First-principles data

Cs5S2F in C2/c / r2SCAN meta-GGA / r2SCAN gap without the coupling: 2.83 eV
RbKTiO3 in P2_1/m, No. 11 / r2SCAN meta-GGA / r2SCAN gap without the coupling: 4.06 eV
Rb2SrAg2H6 in R-3m, No. 166 / r2SCAN meta-GGA / r2SCAN gap without the coupling: 2.18 eV
pyrite-type PtAs2 / r2SCAN meta-GGA / r2SCAN gap without the coupling: 0.36 eV [experiment: band gap 0.5 eV (polycrystal, thermal gap, approximate, sintered sample, resistivity vs temperature)]
Nb3SeI4Br3 in P3m1 / r2SCAN meta-GGA / r2SCAN gap without the coupling: 0.87 eV
TlNbB2O6 in Pna21 / r2SCAN meta-GGA / r2SCAN gap without the coupling: 3.91 eV
K2PtO3 in P6_3/mcm, No. 193 / r2SCAN meta-GGA / r2SCAN gap without the coupling: 2.34 eV
spinel CdAl2S4 in Fd-3m, No. 227 / r2SCAN meta-GGA / r2SCAN gap without the coupling: 3.02 eV [experiment: CdAl2S4 (tetragonal, I-4): band gap 4.2 eV (approximate)]
FrRbH2Cl4 in I422 / r2SCAN meta-GGA / r2SCAN gap without the coupling: 5.95 eV
AgHg2GaF8 in C2/m, No. 12 / r2SCAN meta-GGA / r2SCAN gap without the coupling: 0.40 eV
Cs3IrH6 in Fm-3m, No. 225 / r2SCAN meta-GGA / r2SCAN gap without the coupling: 3.21 eV
C6H14Cl3N2NaO8 in P-1, No. 2 / r2SCAN meta-GGA / r2SCAN gap without the coupling: 3.64 eV
K3LiPb3O8 in R-3m, No. 166 / r2SCAN meta-GGA / r2SCAN gap without the coupling: 1.58 eV
Ca3WO6 in C2/m / r2SCAN meta-GGA / r2SCAN gap without the coupling: 3.55 eV [experiment: Ca3WO6 (P21/c): band gap 3.6 eV (powder, diffuse reflectance)]
alpha-CsCl in Pm-3m / r2SCAN meta-GGA / r2SCAN gap without the coupling: 5.87 eV [experiment: band gap 8.3 eV]
CdAl2SiO6 in C2/c, No. 15 / r2SCAN meta-GGA / r2SCAN gap without the coupling: 3.34 eV
Rb2P3 in Fddd / r2SCAN meta-GGA / r2SCAN gap without the coupling: 1.34 eV
Bi3GaS6 in Cmc2_1, No. 36 / r2SCAN meta-GGA / r2SCAN gap without the coupling: 1.76 eV
K2Hg3Te2 in C2/m / r2SCAN meta-GGA / r2SCAN gap without the coupling: 0.36 eV
C10H8Br2N2Zn in C2/c / r2SCAN meta-GGA / r2SCAN gap without the coupling: 2.75 eV
ZnInGaTe4 in I-4, No. 82 / r2SCAN meta-GGA / r2SCAN gap without the coupling: 1.46 eV
Ca2GeS4 in Fddd / r2SCAN meta-GGA / r2SCAN gap without the coupling: 2.43 eV
RhSbSe4 in C2/m / r2SCAN meta-GGA / r2SCAN gap without the coupling: 0.45 eV
RbK5Cl6 in C2/m / r2SCAN meta-GGA / r2SCAN gap without the coupling: 5.86 eV
Sr4SnTe5 in I4/mmm, No. 139 / r2SCAN meta-GGA / r2SCAN gap without the coupling: 1.03 eV
Hg2PBrCl in C2/m, No. 12 / r2SCAN meta-GGA / r2SCAN gap without the coupling: 1.58 eV
LiNbCl6 in R-3 / r2SCAN meta-GGA / r2SCAN gap without the coupling: 2.37 eV
Ba8P5H in I-4, No. 82 / r2SCAN meta-GGA / r2SCAN gap without the coupling: 1.55 eV
C12H14Cl2N2Sn in P21/c / r2SCAN meta-GGA / r2SCAN gap without the coupling: 2.76 eV
Rb2KAg3Bi2 in R-3m, No. 166 / r2SCAN meta-GGA / r2SCAN gap without the coupling: 1.34 eV
MgTe in P63/mmc / r2SCAN meta-GGA / r2SCAN gap without the coupling: 1.46 eV [experiment: MgTe (F-43m): band gap 3.5 eV (quoted in the Experimental column of Table 1)]
K2HfTe3O12 in R-3m / r2SCAN meta-GGA / r2SCAN gap without the coupling: 2.42 eV